DFT results

Within PET-OMATPES (a learned potential that was trained on r2SCAN), at its own relaxed structure and not DFT's, ZnSeO<sub>3</sub> [Pbca, No. 61] is found to have a ΔE<sub>f</sub> of -1.2 eV per atom. In the lab, ZnSeO3 (β) shows a formation enthalpy of -652.7 kJ/mol (298 K, approximate, derived from dissolution enthalpy, acid solution calorimetry).
LiI [Fm-3m, No. 225] was studied in optB86b-vdW, where its ΔE<sub>f</sub> equals -1.3 eV per atom. In experiments on it, the formation enthalpy is -64.6 kcal/mol (NaCl type, 298 K).
Pd<sub>2</sub>ZrGa [Fm-3m, No. 225] was studied in vdW-DF2, where its ΔE<sub>f</sub> equals -0.6 eV per atom.
Within r²SCAN, Zn<sub>3</sub>As<sub>2</sub> [P4<sub>2</sub>/nmc, No. 137] is found to have a ΔE<sub>f</sub> of -0.2 eV per atom. Experiment gives it a formation enthalpy of -136 kJ/mol.
GdSi [Pnma, No. 62] was studied in BEEF-vdW, with its ensemble's spread, where its ΔE<sub>f</sub> equals -0.8 eV per atom.
YbVO<sub>4</sub> [I4<sub>1</sub>/amd, No. 141] was studied in SCAN, where its ΔE<sub>f</sub> equals -3.1 eV per atom.
Within HSE06+D3, rhombohedral KIO<sub>3</sub> is found to have a ΔE<sub>f</sub> of -0.9 eV per atom. Experimentally, KIO3 (P1) has a formation enthalpy of -508.4 kJ/mol (298 K).
half-Heusler HfNiSn [F-43m, No. 216] was studied in AM05, where its ΔE<sub>f</sub> equals -0.7 eV per atom.
B1 CsH was studied in PBE+D3, where its ΔE<sub>f</sub> equals -0.2 eV per atom. When CsH (Fm-3m) is measured, the formation enthalpy is -12 kcal/mol (298 K).
Within BEEF-vdW, with its ensemble's spread, α-ThC2 [C2/c] is found to have a ΔE<sub>f</sub> of -0.3 eV per atom. As measured, ThC2 (C2/c) has a formation enthalpy of -122.2 kJ/mol (monoclinic, 298 K).
Within BEEF-vdW, B2 RhAl [Pm-3m] is found to have a ΔE<sub>f</sub> of -1.1 eV per atom. In experiments on it, the formation enthalpy is -212.7 kJ/mol (powder, direct synthesis calorimetry).
Within GGA-PBEsol, rhombohedral TiF<sub>3</sub> is found to have a ΔE<sub>f</sub> of -3.3 eV per atom. Experiment gives it a formation enthalpy of -343.1 kcal/mol (298 K).
rock-salt VN was studied in r²SCAN, where its ΔE<sub>f</sub> equals -1.2 eV per atom. As measured, it has a formation enthalpy of -217.2 kJ/mol (298 K).
Within PBE+D3, Ba3Cr2O8 [R-3m] is found to have a ΔE<sub>f</sub> of -2.6 eV per atom.
Within optB86b-vdW, chalcopyrite AgInSe<sub>2</sub> is found to have a ΔE<sub>f</sub> of -0.4 eV per atom. Experiment gives it a formation enthalpy of -241.8 kJ/mol.
Rb<sub>2</sub>In<sub>2</sub>(Te<sub>4</sub>O<sub>10</sub>)(TeO<sub>3</sub>)<sub>2</sub> [P-1, No. 2] was studied in BEEF-vdW, where its ΔE<sub>f</sub> equals -1.3 eV per atom.